| formula | space group | system | functional | result | experimental value |
|---|---|---|---|---|---|
| Ni4CaSrAs4 | No. 12 | - | WC | density of states N(E) averaged over approximately E_F ± 0.2 eV 0.520 states/eV per atom | - |
| Si2GeSn | R3m | - | PBEsol | formation enthalpy 0.1 eV per atom | - |
| Si2CGe | No. 31 | (1 0 0) facet, 10.2 Å film | LDA | CBM depth below vacuum 4.7 eV | - |
| GaAl2PAs2 | No. 44 | (1 0 0) facet, 7.9 Å film | PBE | CBM depth below vacuum 4.2 eV | - |
| WSSe | No. 164 | two-dimensional crystal, 3 layers | rSCAN | calculated E_g^dir 1.843 eV | WSSe (alloy, P63/mmc): optical gap 1.77 eV (1 layer, micro-photoluminescence peak) |
| tantalum pentoxide (Ta2O5) | No. 59 | - | HSE06@PBE | calculated E_g^dir 4.703 eV | Ta2O5 (Amm2): band gap 4.0 eV (powder, diffuse reflectance) |
| ordered Mg0.5Cd0.5F2 | No. 65 | (1 0 0) facet, 10.4 Å film | PBEsol | surface formation energy 0.6 J/m² | - |
| Hg4SeTeS2 | No. 25 | - | PBEsol | average bond length from S to its 4 closest atoms 2.578 Å | - |